crystal; symmetry; system; functional; remark; result; expt.
Al2Au3Co3; #69; -; r2SCAN; -; net magnetic moment μ 0.51 μ_B/atom; -
Ag2O; Fm-3m; -; PBEsol; -; mean atomic volume 15.0 A^3/atom; Ag2O (Pn-3m): volume = 17.98 Å³/atom (diffraction)
Cd4MgTe5; #119; -; PBEsol; -; "crystal density 5.423 g/cm3; average nearest-neighbor distance 2.804 Å; cell parameter a 4.591 Å; c lattice constant 32.31 Å; average Te-site bond length (4 nearest neighbors) 2.807 Å"; -
AlIn2N3; #44; -1.2% strain applied along the [001] axis; LAK; -; theoretical electronic band gap 1.31 eV; -
fcc elemental cadmium; -; P = 8 GPa; WC; -; "density of states N(E) averaged over approximately E_F ± 0.2 eV 0.344 states/eV per atom; modulus of rigidity (Hill average) 16.79 GPa; Young's modulus (Voigt–Reuss–Hill average) 48.10 GPa; elastic constant C11 159.4 GPa; elastic constant C12 98.91 GPa; elastic constant C44 11.07 GPa"; "Cd (P63/mmc) at ambient pressure: shear modulus = 24 GPa (polycrystal, 298 K); Cd (close-packed hexagonal, P63/mmc) at ambient pressure: Young's modulus = 55 GPa"
AlGaO3; #155; ordering with R32 symmetry, 12% of pairs unlike; PBEsol; -; theoretical electronic band gap 3.96 eV; AlGaO3 (alloy, R-3c): band gap = 6.45 eV (film, XPS energy-loss onset)
caesium lead chloride; #62; -; PBEsol; -; formation energy from the elements -1.57 eV atom⁻¹; -
CaO6SrZr2; #123; -; rigid-ion Morse (force field); without LO-TO splitting; highest-frequency Γ mode without LO–TO splitting 920 cm-1; -
CrNbS2O10; P4; -; AM05; -; maximum local spin moment 2.417 μ_B; -
Zr3Ge3N8; C2; -0.5% biaxial strain in the (100) plane; r2SCAN; -; theoretical electronic band gap 2.00 eV; -
B3 silver monobromide; -; -; PBE; -; "cell parameter a 6.309 Å; crystal density 4.966 g/cm3; average nearest-neighbor distance 2.732 Å; distance from bromine to the closest atom in its first coordination shell 2.732 Å; maximum distance from Br to its first-shell neighbors 2.732 Å"; AgBr (Fm-3m): density = 6.5 g/cm³ (298 K)
FFe2H; #115; P = 6 GPa; PBEsol; -; net magnetic moment μ 1.37 μ_B/atom; -